When Nb substituting for Ba in Ba2BiTaO6 (R-3) (1 in 6) is calculated with DFT-HSE06, the calculated largest energy gap near the Fermi level is 1.259 eV, the calculated electronic gap between occupied and empty levels is 0.898 eV, the total spin moment m_s of the cell is 1 μ_B and the largest single-site spin moment (m_max) is 0.153 μ_B. In experiments on Ba2BiTaO6 (R-3), the band gap is 3.2 eV (film, 40 nm, optical absorption).
When a substitutional Te impurity at the S site (Te(S)) (site 1 of 3) in Cd2Hg2S3Se (Pm, #6) (1 of 12 replaced) is calculated with DFT-HSE06, the calculated largest energy gap near the Fermi level is 0.879 eV and the calculated electronic gap between occupied and empty levels is 0.879 eV.